DFT results

Task: estimate the OFR2 result for Ti₂Cu₃Ag₃ [Pmm2, no. 25].
Answer: density of states within about 0.2 eV of the Fermi level 0.702 states/eV per atom

Task: estimate the HSE result for Ag₂CoSiTe₄ [I4̄2m, no. 121] (biaxially strained by +2.4% in the (001) plane).
Answer: net magnetic moment 0.37 μB/atom

Task: estimate the r²SCAN result for NiRhAl₄ [Cmmm, no. 65].
Answer: formation energy -0.64 eV/atom

Q: What does CHGNet 0.3.0 (machine-learned potential) give for NaNCO [R3m] (at 12 GPa)?
A: The volume is 11.0 Å³/atom.
When NaNCO (R3m) at ambient pressure is measured, the volume is 13.93 Å³/atom (diffraction).